* In6LuScO2 (indium lutetium scandium oxide) (Fm-3m), constrained to the Y6LuScO2 lattice: rMS-RPBEl electronic DOS in a window of about ±0.2 eV centered on the Fermi energy 0.764 states/eV per atom
* Rb2TiF6 (Fm-3m): r2SCAN meta-GGA median ħω of optical transitions 12.60 eV
* FeCo5 (P-62m): mBEEF net spin moment 1.90 μB/atom
* AuNCO (Cmcm): rSCAN (remark: doubtful: it includes the strain energy of another functional's geometry) formation energy per atom 0.37 eV atom⁻¹
* In6BiSbTe4 (C2/m): AM05 (remark: doubtful: it includes the strain energy of another functional's geometry) formation energy per atom -0.18 eV atom⁻¹
* zinc-blende boron phosphide: PET-OMat-S (machine-learned potential) volume per atom 11.7 Å3/atom [measured: volume = 11.77 Å³/atom (diffraction)]
* ScAgS2 (scandium silver sulfide) (P-42_1m), constrained to the ScAgSe2 lattice: DD-r²SCANH calculated smallest valence-to-conduction band gap at the same k-point 1.736 eV
* Y-Ru-Pd-Zn compound Y2RuPdZn (Imm2): PET-OMat-S (machine-learned potential) formation energy per atom -0.59 eV atom⁻¹
* Nb-Cu compound Nb3Cu2 (I4/mmm): DFT (PBEsol) lowest zone-centre optic mode frequency (negative when imaginary) 104.9 1/cm
* GaAlN2 (gallium aluminum nitride) (P4/nmm), under +1.5% shear between [110] and [001]: HSE06 hybrid DFT calculated bandgap 3.36 eV
* Ba2CuS3 (Immm): DFT (PBEsol) electronic DOS in a window of about ±0.2 eV centered on the Fermi energy 0.111 states/eV per atom, polycrystalline shear modulus in the Voigt-Reuss-Hill approximation 27.32 GPa, polycrystalline Young's modulus (Hill) 69.75 GPa, VRH Poisson's ratio 0.277, longitudinal wave velocity of the polycrystalline aggregate 4.352 km s⁻¹, polycrystalline shear wave velocity 2.419 km s⁻¹
* Mn-Fe-Ni compound MnFeNi10 (C2/m): r2SCAN meta-GGA ⟨dNN⟩ (Fe site, 12-fold coordination) 2.484 angstrom